Calculated properties

Task: estimate the r²SCAN+rVV10 result for bismuth telluride (P$\bar{3}$m1, no. 164) (remark: without LO-TO splitting).
Answer: highest Γ-point phonon frequency 147 cm⁻¹
Measurements on Bi2Te3 (R-3m) find a highest zone-centre phonon of 134 cm⁻¹ (single crystal, 298 K, A1g Raman mode, bulk, Raman spectroscopy).

Q: What does r²SCAN+rVV10 give for lithium lanthanum sulfide (LiLaS$_{2}$) (R$\bar{3}$m, no. 166) (remark: without LO-TO splitting)?
A: The highest Γ-point phonon frequency is 281 cm⁻¹.

Q: What does r²SCAN+rVV10 give for TeSeO$_{4}$ (P2$_{1}$, no. 4) (remark: without LO-TO splitting)?
A: The highest Γ-point phonon frequency is 897 cm⁻¹.

Task: estimate the r²SCAN+rVV10 result for K2BeZnAs2 (Pmmn) (remark: without LO-TO splitting).
Answer: highest Γ-point phonon frequency 548 cm⁻¹

Task: estimate the DFT-r2SCAN result for cesium lutetium fluoride (CsLuF$_{4}$) (P2$_{1}$/c, no. 14) (remark: without LO-TO splitting).
Answer: highest Γ-point phonon frequency 557 cm⁻¹

Task: estimate the DFT-r2SCAN result for copper niobium oxide (CuNbO$_{3}$) (R3c, no. 161) (remark: without LO-TO splitting).
Answer: highest Γ-point phonon frequency 800 cm⁻¹

Task: estimate the r²SCAN+rVV10 result for thallium lanthanum sulfide (TlLaS$_{2}$) (R$\bar{3}$m, no. 166) (remark: without LO-TO splitting).
Answer: highest Γ-point phonon frequency 246 cm⁻¹

Task: estimate the r²SCAN+rVV10 result for cesium platinum phosphide (Cs$_{2}$PtP$_{2}$) (Cmcm, no. 63) (remark: without LO-TO splitting).
Answer: highest Γ-point phonon frequency 507 cm⁻¹

Task: estimate the DFT-r2SCAN result for ScAlSe₃ (No. 12) (remark: without LO-TO splitting).
Answer: highest Γ-point phonon frequency 392 cm⁻¹

Q: What does r²SCAN+rVV10 give for LaIO4 (Cc) (remark: without LO-TO splitting)?
A: The highest Γ-point phonon frequency is 808 cm⁻¹.

Task: estimate the r²SCAN+rVV10 result for KBe2F5 (P321) (remark: without LO-TO splitting).
Answer: highest Γ-point phonon frequency 995 cm⁻¹

Q: What does DFT-r2SCAN give for CuGaSi$_{2}$P$_{4}$ (Pmn2$_{1}$, no. 31) (remark: without LO-TO splitting)?
A: The highest Γ-point phonon frequency is 510 cm⁻¹.

Task: estimate the DFT-r2SCAN result for thallium titanium fluoride (Tl$_{2}$TiF$_{6}$) (P$\bar{3}$m1, no. 164) (remark: without LO-TO splitting).
Answer: highest Γ-point phonon frequency 590 cm⁻¹

Q: What does DFT-r2SCAN give for Y2WO6 (P212121) (remark: without LO-TO splitting)?
A: The highest Γ-point phonon frequency is 837 cm⁻¹.

Task: estimate the DFT-r2SCAN result for CaZrSi2O7 (C2) (remark: without LO-TO splitting).
Answer: highest Γ-point phonon frequency 1039 cm⁻¹

Q: What does r²SCAN+rVV10 give for LuIn7P8S32 (I-4) (remark: without LO-TO splitting)?
A: The highest Γ-point phonon frequency is 586 cm⁻¹.

Q: What does DFT-r2SCAN give for thallium strontium oxide (Tl$_{2}$SrO$_{2}$) (P$\bar{3}$m1, no. 164) (remark: without LO-TO splitting)?
A: The highest Γ-point phonon frequency is 426 cm⁻¹.

Q: What does r²SCAN+rVV10 give for radium lead chloride (RaPb$_{2}$Cl$_{6}$) (P$\bar{3}$m1, no. 164) (remark: without LO-TO splitting)?
A: The highest Γ-point phonon frequency is 194 cm⁻¹.

Task: estimate the r²SCAN+rVV10 result for NaAsS$_{2}$ (P2$_{1}$/c, no. 14) (remark: without LO-TO splitting).
Answer: highest Γ-point phonon frequency 412 cm⁻¹

Q: What does DFT-r2SCAN give for α-TiNBr (Pmmn) (remark: without LO-TO splitting)?
A: The highest Γ-point phonon frequency is 652 cm⁻¹.

Q: What does DFT-r2SCAN give for parascandolaite (potassium magnesium fluoride) (remark: without LO-TO splitting)?
A: The highest Γ-point phonon frequency is 475 cm⁻¹.
Measurements on KMgF3 (Pm-3m) find a highest zone-centre phonon of 456.7 cm⁻¹ (single crystal, infrared reflectivity at room temperature).

Q: What does r²SCAN+rVV10 give for sodium gold bromide (NaAuBr$_{4}$) (I4/mcm, no. 140) (remark: without LO-TO splitting)?
A: The highest Γ-point phonon frequency is 233 cm⁻¹.

Task: estimate the r²SCAN+rVV10 result for Hf3N4 (R-3m) (remark: without LO-TO splitting).
Answer: highest Γ-point phonon frequency 729 cm⁻¹

Q: What does DFT-r2SCAN give for zinc silicate (I$\bar{4}$2m, no. 121) (remark: without LO-TO splitting)?
A: The highest Γ-point phonon frequency is 911 cm⁻¹.